Formula  Symmetry  Case  experimental value  Method  Remark  Computed band gap [eV]
ordered In0.5Ga0.5N(11-20) surface  P3m1, no. 156  d_slab = 10.1 Å  In0.5Ga0.5N (alloy, wurtzite, P63mc): band gap = 1.75 eV (film, 295 K, optical absorption)  PBE+D3(BJ)  -  0.85
SrCd2P2  P-3m1  (0001) surface, 14.6 Å film  SrCd2P2 (P-3m1): band gap = 1.29 eV (a direct gap, at 298 K, by photoluminescence, on a powder)  HSE06@PBE  -  1.38
ordered InAs0.5P0.5(11-20) surface  P3m1, no. 156  d_slab = 6.3 Å  -  PBE0@PBE  -  2.41
VNb4TaN6  Amm2, no. 38  -  -  r2SCAN+rVV10  -  0.00
ordered Ga0.5Al0.5Sb  Pmc21, no. 26  -  -  GLLB-SC  -  0.81
GeGaSbTe4  R3m  sheet, 1 layer  -  rev-vdW-DF2  -  0.00
CdO  Fm-3m  -  optical gap = 2.5 eV  PBEsol  -  0.00
ordered Mo0.5W0.5STe  -  2D sheet  -  GLLB-SC  -  1.48
ordered MgS0.25Se0.75  P-6m2, no. 187  -  -  HSE06@PBE  -  3.15
Bi2Te2Se  R3m, no. 160  2D sheet, 1-layer-thick film  bulk Bi2Te2Se (R-3m): band gap = 0.3 eV  HSE06@PBE  -  1.58
Sn2PbSSe2  P-3m1, no. 164  -  -  PBEsol  -  0.00
NiSi2P3  -  (010) slab, thickness t ≈ 11 Å (ordered-cell indices), As substitution at the outermost P sites  -  rev-vdW-DF2  -  0.00
ordered Hf0.5Zr0.5SSe  Cm, no. 8  -  -  HSE06@PBE  -  1.28
Au4Cr  I4/m, no. 87  -  -  LDA  -  0.00
AlCu  -  (110) slab, t ≈ 10 Å, outermost Al atoms replaced with Au  -  PBEsol  -  0.00
SrInSn  P63/mmc  -  -  LAK  -  0.00
D019 SnMg3  -  -  -  PBE  -  0.00
BaTiS3  Pm-3m  -  BaTiS3 (hexagonal, P63cm): band gap = 0.3 eV (approximate value)  rev-vdW-DF2  -  0.00
ordered Ba0.5Sr0.5TiO3  I4mm, no. 107  -  Ba0.5Sr0.5TiO3 (alloy, Pm-3m): band gap = 3.46 eV (film, optical absorption edge)  PBEsol0  -  4.03
AlGa2As3(100) surface  Imm2, no. 44  d_slab = 8.0 Å  -  r2SCAN  -  1.38
rhombohedral CuLaO3(11-20) surface  -  d_slab = 11.0 Å  -  LDA  -  0.00
PbSb2Te4  R-3m  -  -  HSE06  -  0.43
ZrSSe  P3m1, no. 156  2D sheet, 2-layer slab  bulk ZrSSe (alloy, P-3m1): band gap = 1.32 eV (optical absorption)  HSE06@PBE  doubtful: differences from other cells or methods may come from unequal k-meshes, smearings or other settings  1.38
ScN  -  (001) slab, t ≈ 9 Å, outermost Sc atoms replaced with Al  -  HSEsol  -  1.51
ordered Hf0.5Ti0.5Si(010) surface  P21/m, no. 11  d_slab = 3.7 Å  -  LDA  -  0.00
PdPtTe2  P-3m1  (11-20) surface, 6.3 Å film  -  PBEsol  -  0.00
GaN(10-10) surface  -  d_slab = 8.4 Å  bulk GaN (P63mc): band gap = 3.39 eV (bulk)  HSE06@PBE  -  2.65
ordered Cd0.5Zn0.5S0.5Se0.5(010) surface  Pmc21, no. 26  d_slab = 14.1 Å  Cd0.5Zn0.5S0.5Se0.5 (wurtzite, P63mc): band gap = 2.43 eV (film, 300 K, optical transmission)  LDA  -  1.40
InZnSiN3  Cc  -  -  PBEsol  -  1.57
alpha-quartz SiO2  P3221, no. 154  -  band gap = 9.0 eV (quartz, approximate)  r2SCAN+D4  -  6.48
NaSnS2  R-3m  (11-20) surface, 3.8 Å film  -  PBE  -  0.00
TiSc2SiO7(010) surface  Cm, no. 8  d_slab = 4.3 Å  -  WC  -  3.24